Calculations on iron diantimonide (Pa-3, cubic) with rVV10 yield a mean atomic volume of 22 Å3/atom. When FeSb2 (Pnnm) is measured, the volume is 20.32 Å³/atom (diffraction).

With PET-OMat-S (machine-learned potential), we obtain for BaSrAl7Ge (P4mm) (+3% biaxial strain in the (001) plane, other dimensions held) an energy relative to the unstrained structure of 13.14 meV/atom and a half-trace of the in-plane stress tensor (compression negative) of 2.804 GPa.

With GGA-PBEsol, we obtain for ZrHfC2 (R-3m, rhombohedral) (+2% (0001) biaxial strain) a lowest Γ-point phonon frequency excluding acoustic modes (imaginary reported as negative) of 159.8 cm^-1.

With DFT-LDA, we obtain for MnPtSb (F-43m) a density of states within about 0.2 eV of the Fermi energy of 0.248 states/eV per atom, a ⟨v_F⟩ of 8.014 10⁵ m/s, a spin polarisation near the Fermi level of 98.46 % and a largest local magnetic moment (spin contribution) of 3.678 μ_B. Experiment gives it an ordered moment of 4.02 μB (for Mn, the spin part alone, by x-ray magnetic circular dichroism).

Calculations on sodium manganese dioxide (P-1, triclinic) with GGA-PBE yield a largest local magnetic moment (spin contribution) of 3.063 μ_B. When it is measured, the ordered moment is 2.92 μB (for Mn, neutron powder diffraction).

Calculations on SnO2 (P42/nmc) (on the lattice of TiO2) with WC yield a calculated direct band gap of 1.712 eV. In the lab, SnO2 (P42/mnm) shows a band gap of 3.6 eV (n-type).

Calculations on a 2D sheet of Ge2AsP (ε_biax = +1.5% in plane) with GGA-PBE (remark: doubtful) yield an ionisation energy of 5.4 eV.

Calculations on Ge2SbGaTe5 (P3m1, trigonal) (+1% (0001) biaxial strain) with PBE+rVV10L (remark: doubtful) yield a density of states within about 0.2 eV of the Fermi energy of 0.255 states/eV per atom.